{"compound": "Ba2 In1 Te5 Y1", "space_group": "Cmc21, No. 36", "method": "PBEsol", "volume [Å³/atom]": 35.0, "experimental value": "volume 35.49 Å³/atom (153 K, diffraction)"}